First-principles data

Task: estimate the HISS result for a two-dimensional (2D) nanosheet of monoclinic PtV2Te6 [C2/m] (2 layers thick).
Answer: computed Eg 0.00 eV

Task: estimate the GAM result for Sn substituting for Al in Hf3Rh2CuGaAl2 [Cm] (1 in 6) (remark: doubtful: the average over energy may be far from the value at the Fermi level itself, and can even change the other way).
Answer: DOS within ~0.4 eV of EF 0.408 states/eV per atom

Task: estimate the PBEsol result for the point defect Al_Ge in hexagonal Sr2Zn2GeSn [P-6m2] (sublattice concentration 1/4).
Answer: DOS within ~0.4 eV of EF 0.317 states/eV per atom

Task: estimate the PBEsol result for a γ-FeSi2(110) slab (5.7 Å slab).
Answer: work function Φ 4.86 eV
Measurements on FeSi2 (Cmce) find a work function of 4.7 eV (film, ultraviolet photoelectron spectroscopy).

Task: estimate the LDA result for a monoclinic Cu2InSeS2(010) slab [Cc] (5.8 Å slab).
Answer: DOS within ~0.2 eV of EF 0.927 states/eV per atom

Task: estimate the PBEsol result for Bi2S2Se [Immm].
Answer: bulk modulus B0 39 GPa

Q: What does r2SCAN give for monoclinic Ga2Si2O7 [C2/m]?
A: The computed Eg is 4.49 eV.

Task: estimate the HSE06 result for orthorhombic IrPdSi2 [Pmc21].
Answer: DOS within ~0.2 eV of EF 0.151 states/eV per atom

Task: estimate the TM result for a L10 CoNi(110) slab (5.1 Å slab).
Answer: DOS within ~0.2 eV of EF 1.140 states/eV per atom, near-EF spin polarization -73.27 % and largest local magnetic moment (spin contribution) 1.993 μ_B

Task: estimate the PBEsol+DMFT result for VPd2Cu [Cmmm].
Answer: max. long-lived d moment (PM state) 0.836 μ_B, maximum equal-time d-shell moment 2.135 μ_B and quasiparticle mass enhancement factor m*/mb 1.543

Q: What does optB88-vdW give for the (100) surface of WPtAu [P4/nmm] (9.7 Å film)?
A: The DOS within ~0.2 eV of EF is 0.578 states/eV per atom.

Q: What does HSE06 give for the point defect V_N^{0} in tetragonal YInAl2N4 [I-4] (40 atoms per supercell)?
A: The maximum host-atom displacement is 0.179 angstrom.

Task: estimate the PET-OMat-S (machine-learned potential) result for the point defect V_Te^{0} in rhombohedral Y8Si3Te3Se [R-3m] (30 atoms per supercell, pure elements as reference).
Answer: defect formation energy 3.68 eV

Q: What does r2SCAN give for the point defect Sc_V (site 1 of 3) in monoclinic V5S8 [C2/m] (sublattice concentration 1/10)?
A: The DOS within ~0.4 eV of EF is 0.441 states/eV per atom, the near-EF spin polarization is 4.90 %, the net magnetic moment of the simulation cell (spin only) is 10.09 μ_B and the largest local magnetic moment (spin contribution) is 1.786 μ_B.

Task: estimate the r2SCAN result for an orthorhombic Bi2SeO6(110) slab [Ccce] (5.3 Å slab).
Answer: conduction band minimum below the vacuum level 3.05 eV

Task: estimate the GW (G0W0 from r2SCAN) result for the point defect Br_O (site 1 of 3) in monoclinic SO3 [P21/c] (sublattice concentration 1/24) (remark: doubtful).
Answer: computed largest gap near EF 3.978 eV

Task: estimate the r2SCAN result for the (0001) surface of SrCa8Pd6 [R-3] (12.0 Å film).
Answer: work function Φ 2.53 eV

Q: What does HSE06 give for Ta3Mn [P4/mmm]?
A: The DOS within ~0.2 eV of EF is 0.483 states/eV per atom and the average Fermi velocity is 6.931 10⁵ m/s.

Task: estimate the r2SCAN+rVV10 result for trigonal Sn5Te7 [P-3m1].
Answer: lattice parameter a 4.310 angstrom and unit-cell parameter c 23.68 angstrom

Q: What does LDA give for a sheet of VSb3Se8 [R-3m] (1 layer)?
A: The DOS within ~0.2 eV of EF is 0.429 states/eV per atom and the largest local magnetic moment (spin contribution) is 0.882 μ_B.

Q: What does HSE06 give for Ga substituting for Zn (site 2 of 2) in HgZnTe2 [P2] (1 in 6) (remark: doubtful)?
A: The ΔE_sub is 1.24 eV.

Task: estimate the mBEEF result for rhombohedral Zn8In8PO19 [R3m].
Answer: largest local magnetic moment (spin contribution) 0.295 μ_B

Task: estimate the HSE06 result for triclinic Pt2Au13 [P-1].
Answer: DOS within ~0.4 eV of EF 0.240 states/eV per atom

Task: estimate the HISS result for tetragonal IrAuSn4 [P4/mmm].
Answer: computed Eg 0.00 eV